* MgHfN2 (I41/amd): HSEsol calculated lowest direct bandgap 1.67 eV, density 8.75 g/cm³, energy above the convex hull of competing phases -147 meV atom⁻¹
* cubic InNi4Er (F-43m), S interstitial (S_{i}): r²SCAN (remark: with the framework broken) E_bind (single S interstitial) -1.05 eV
* orthorhombic PtKSb2 (Cmcm): r2SCAN+rVV10 calculated VBM–CBM gap 0.00 eV
* orthorhombic CuIrHf (Imma): r²SCAN density 15.58 g/cm³, energy above the convex hull of competing phases 123 meV atom⁻¹, cohesive energy of the solid 6.37 eV atom⁻¹, density of states at the Fermi energy 0.37 per eV per atom
* monoclinic HgMg2Te3 (Cc), (010) surface: RPBE (remark: on (010), next to Hg and Te) DFT-RPBE H2 dissociation barrier starting from the gas-phase molecule 1.29 eV, DFT-RPBE transition state energy for dissociative chemisorption of H2 1.29 eV, dissociative chemisorption energy of H2 with fragments on neighbouring sites at the RPBE level 0.95 eV
* La2YO3 (P-3m1), (10-13) surface: r2SCAN+rVV10 γ_surf 1.26 J/m^2
* LaNi3B (Imma): r²SCAN B0 127 GPa
* wurtzite-stannite CdCu2SiS4: HSE06+D3 calculated lowest direct bandgap 2.49 eV, calculated Eg (with SOC) 2.49 eV, density 4.41 g/cm³, energy above the convex hull of competing phases -31 meV atom⁻¹; vs measured: band gap 2.45 eV (orthorhombic), band gap 2.52 eV (powder, UV/Vis/NIR diffuse reflectance), density 4.27 g/cm³ (orthorhombic, X-ray density)